Computed values

When PbSe2Zn in Cm, monoclinic is calculated with LDA, the calculated electronic band gap is 0.49 eV.
When MnB2 (P6/mmm) is measured, the volume is 7.93 Å³/atom (diffraction). We ran CHGNet 0.3.0 (machine-learned potential) on manganese diboride in P6/mmm, hexagonal (remark: not the ground state) and found that its mean atomic volume is 7.5 Å³ per atom.
We ran GFN1-xTB (tight binding) on MoS7SeW3 in P3m1, trigonal and found that its hole effective mass m_h* harmonically averaged over directions is 0.762 m0.
When AlGaIn2Se6 in Cm, monoclinic is calculated with SevenNet-0 (machine-learned potential) (remark: without LO-TO splitting), the top zone-centre optical mode is 276 1/cm.